{"formula": "PbAlO(BO3)", "sg": "Pnma", "xc": "optB86b-vdW", "bulk modulus [GPa]": 86}
{"formula": "rhombohedral BiFeO3", "sg": "R3c", "xc": "revPBE+D3, Reuss's bound, as under hydrostatic pressure", "bulk modulus [GPa]": 103, "observed": "bulk modulus = 100 GPa (powder, synchrotron XRD in a diamond anvil cell at room temperature)"}
{"formula": "Th3P4-type La₃S₄", "xc": "HSE06+D3", "bulk modulus [GPa]": 93, "observed": "bulk modulus = 74 GPa"}
{"formula": "MoB-type tungsten monoboride", "xc": "r²SCANh", "bulk modulus [GPa]": 372, "observed": "bulk modulus = 381 GPa (powder, radial X-ray diffraction in a diamond anvil cell to 36 GPa)"}
{"formula": "alpha-quartz-type gallium arsenate", "xc": "vdW-DF-cx, Reuss's bound, as under hydrostatic pressure", "bulk modulus [GPa]": 33}
{"formula": "monoclinic sodium nickel oxide", "xc": "r²SCANh, Reuss's bound, as under hydrostatic pressure", "bulk modulus [GPa]": 130, "observed": "bulk modulus = 119.6 GPa (monoclinic Jahn-Teller distorted layered, 290 K, high-pressure neutron powder diffraction)"}
{"formula": "wulfenite (PbMoO4)", "sg": "I41/a", "xc": "vdW-DF2", "bulk modulus [GPa]": 65, "observed": "bulk modulus = 72 GPa"}
{"formula": "chalcopyrite ZnGeP2", "sg": "I-42d", "xc": "PBEsol, Reuss's bound at 300 K, on the crystal relaxed again in that", "bulk modulus [GPa]": 81, "observed": "bulk modulus = 79 GPa (energy-dispersive x-ray diffraction in a diamond anvil cell)"}
{"formula": "fcc platinum", "xc": "optB86b-vdW", "bulk modulus [GPa]": 267, "observed": "bulk modulus = 277 GPa (equation of state from compression to 100 GPa)"}
{"formula": "NaVSi₂O₆ pyroxene", "xc": "revPBE+D3", "bulk modulus [GPa]": 113, "observed": "bulk modulus = 114.7 GPa (single crystal, single-crystal XRD in diamond-anvil cell to 11 GPa)"}
{"formula": "cubic Laves phase LaAl2", "sg": "Fd-3m", "xc": "r²SCAN, Reuss's bound at 300 K", "bulk modulus [GPa]": 67, "observed": "bulk modulus = 69 GPa"}
{"formula": "aluminum tungstate", "sg": "#60", "xc": "PBEsol, Reuss's bound, as under hydrostatic pressure", "bulk modulus [GPa]": 52}
{"formula": "tetragonal magnesium fluoride", "xc": "r²SCAN+rVV10", "bulk modulus [GPa]": 108, "observed": "bulk modulus = 101.9 GPa (298 K, ultrasonic pulse superposition)"}
{"formula": "bixbyite In2O3", "sg": "Ia-3", "xc": "B3LYP", "bulk modulus [GPa]": 158, "observed": "bulk modulus = 184 GPa (powder, synchrotron XRD in diamond anvil cell at room temperature)"}
{"formula": "Mg₃Al₂Si₃O₁₂ garnet", "xc": "optB86b-vdW", "bulk modulus [GPa]": 165, "observed": "bulk modulus = 176.6 GPa (pyrope, 298 K, adiabatic, Voigt-Reuss-Hill average)"}
{"formula": "inverse spinel cobalt ferrite", "sg": "#74", "xc": "r²SCAN+U", "bulk modulus [GPa]": 193, "observed": "CoFe2O4 (inverse spinel, Fd-3m): bulk modulus = 179.4 GPa (298 K, reciprocal of compressibility)"}
{"formula": "nantokite (copper(I) chloride)", "xc": "vdW-DF3-opt2", "bulk modulus [GPa]": 56, "observed": "bulk modulus = 40 GPa (zincblende)"}
{"formula": "manganese tetraboride", "sg": "#14", "xc": "vdW-DF2, Reuss's bound, as under hydrostatic pressure", "bulk modulus [GPa]": 231, "observed": "bulk modulus = 254 GPa (monoclinic, Peierls-distorted, synchrotron powder X-ray diffraction in diamond anvil cell)"}
{"formula": "manganese bismuth telluride", "sg": "#166", "xc": "PBE+U", "bulk modulus [GPa]": 14}
{"formula": "BaMnF4", "sg": "Cmc21", "xc": "revPBE+D3, Reuss's bound, as under hydrostatic pressure", "bulk modulus [GPa]": 47}
{"formula": "rock-salt cerium monosulfide", "xc": "revPBE+D3", "bulk modulus [GPa]": 96, "observed": "bulk modulus = 82 GPa"}
{"formula": "cubic nickel chromite", "xc": "r²SCANh", "bulk modulus [GPa]": 196, "observed": "NiCr2O4 (I41/amd): bulk modulus = 183 GPa (powder, 300 K, synchrotron XRD in helium-loaded diamond-anvil cell)"}
{"formula": "cubic rubidium calcium fluoride", "xc": "revTPSS", "bulk modulus [GPa]": 48, "observed": "bulk modulus = 50.33 GPa (perovskite, 298 K, adiabatic, ultrasonic pulse)"}
{"formula": "FeV2O4", "sg": "Fd-3m", "xc": "HSEsol", "bulk modulus [GPa]": 186}